Simulation summary

TM run on NiPSe3 (R-3, #148) (remark: not the ground state; doubtful: the gap is so narrow that the bands may be crossed or inverted) finished: computed band gap = 0.1 eV [experiment: NiPSe3 (C2/m): optical gap 1.2 eV]
DFT-PBEsol run on Pd2In3 (P-3m1, #164) finished: computed band gap = 0.0 eV
DFT-PBEsol run on MgRu2Sn2 (P4/mbm) finished: computed band gap = 0.0 eV
DFT-HSE06 run on Ni2AuIn2 (P4/mbm), (100) surface, 6.9 Å film finished: computed band gap = 0.0 eV
HISS run on Cs2BaSn2S4(010) surface (C2/m, #12), 4.1 Å film finished: computed band gap = 2.1 eV
HSEsol run on Sr2NbO4 (I4/mmm), (100) surface, 8.0 Å film finished: computed band gap = 0.0 eV
DFT-HSE06 run on PbS2 (Pnnm), (010) surface, 10.5 Å film finished: computed band gap = 1.4 eV
HSE06+D3(BJ) run on GaTe (R-3m, #166) finished: computed band gap = 0.5 eV [experiment: GaTe (C2/m): band gap 1.66 eV (298 K)]
DFT-HSE06 run on Ta2Pt(101) surface (I4/mcm, #140), 12.0 Å film finished: computed band gap = 0.0 eV
DFT-HSE06 run on Ra2TeH2(101) surface (I4/mmm, #139), 12.7 Å film finished: computed band gap = 2.2 eV
DFT-PBEsol run on MnRu3Ir2 (P2/m) finished: computed band gap = 0.0 eV
DFT-HSE06 run on NaCuZrTe3 (Pnma) finished: computed band gap = 0.7 eV
DFT-PBEsol run on Ti2PdCu2(110) surface (P4/nmm, #129), 4.5 Å film finished: computed band gap = 0.0 eV
DFT-HSE06 run on tetragonal GeP (I4mm, #107) finished: computed band gap = 0.0 eV [experiment: GeP (C2/m): band gap 0.9 eV]
r2SCAN+rVV10 run on Y6In3O2(101) surface (I4/mmm, #139), 4.6 Å film finished: computed band gap = 0.0 eV
DFT-HSE06 run on Rh3Cu7(110) surface (C2/m, #12), 10.5 Å film finished: computed band gap = 0.0 eV
DFT-HSE06 run on Ti3ZrO8 (I-42m) finished: computed band gap = 4.0 eV
DFT-r2SCAN run on PtAg3(010) surface (C2/m, #12), 8.5 Å film finished: computed band gap = 0.0 eV
HSE12 run on GeGaSbSe (P3m1), sheet, 1 layer finished: computed band gap = 1.5 eV
DFT-r2SCAN run on HfS(110) surface (I41md, #109), 11.9 Å film (remark: doubtful: the gap is so narrow that the bands may be crossed or inverted) finished: computed band gap = 0.1 eV
DFT-PBEsol run on ordered Sn1.5GeSi0.5C (Pm, #6) finished: computed band gap = 0.0 eV
DFT-HSE06 run on BaRuIrAs2 (I-4m2), (100) surface, 6.1 Å film finished: computed band gap = 0.0 eV
DFT-HSE06 run on ZrTi6Sb6 (P6/mmm), (10-11) surface, 12.9 Å film finished: computed band gap = 0.0 eV
DFT-PBEsol run on Sr2Ag2PBi(11-20) surface (P3m1, #156), 6.9 Å film finished: computed band gap = 1.0 eV